First-principles data

Task: estimate the PW91 result for trigonal SnC5Si2 [P3m1, no. 156].
Answer: heat of formation 0.82 eV/atom

Q: What does PET-MAD-S 1.6 (machine-learned potential) give for hexagonal LuZn3PAs2 [P-6m2, no. 187]?
A: The heat of formation is -0.50 eV/atom.

Task: estimate the PBE result for Hf3ZrO8 [I-42m].
Answer: heat of formation -3.49 eV/atom

Task: estimate the PBEsol result for orthorhombic ordered Ta0.5Nb0.5O2 [Cmmm, no. 65].
Answer: heat of formation -2.67 eV/atom

Task: estimate the LDA result for tetragonal Pb2CdSn2Te5 [P4mm, no. 99] (remark: doubtful: it includes the strain energy of another functional's geometry).
Answer: heat of formation -0.12 eV/atom

Q: What does PBEsol give for MnFe2CoNi12 [R-3m]?
A: The heat of formation is -0.06 eV/atom.

Task: estimate the optB86b-vdW result for hexagonal copper monotelluride (CuTe) [P63/mmc, no. 194] (remark: doubtful: it includes the strain energy of another functional's geometry).
Answer: heat of formation 0.03 eV/atom
As measured, CuTe (Pmmn) has a formation enthalpy of -23.19 kJ/mol (powder, 298 K, high-speed emf).

Task: estimate the PBE result for monoclinic ordered In1.5Al0.5O3 [Cm, no. 8] (remark: doubtful: it includes the strain energy of another functional's geometry).
Answer: heat of formation -1.71 eV/atom

Q: What does LDA give for trigonal HfSi3C2Ge2 [P3m1, no. 156] (remark: doubtful: it includes the strain energy of another functional's geometry)?
A: The heat of formation is 0.14 eV/atom.

Task: estimate the rev-vdW-DF2 result for hexagonal BiTaSe4 [P-6m2, no. 187] (remark: doubtful: it includes the strain energy of another functional's geometry).
Answer: heat of formation -0.33 eV/atom

Task: estimate the PBE result for orthorhombic Sn3CdO4 [Amm2, no. 38] (remark: doubtful: it includes the strain energy of another functional's geometry).
Answer: heat of formation -1.19 eV/atom

Q: What does PBE+U give for monoclinic Li3Zn4VO8 [C2/m, no. 12]?
A: The heat of formation is -1.97 eV/atom.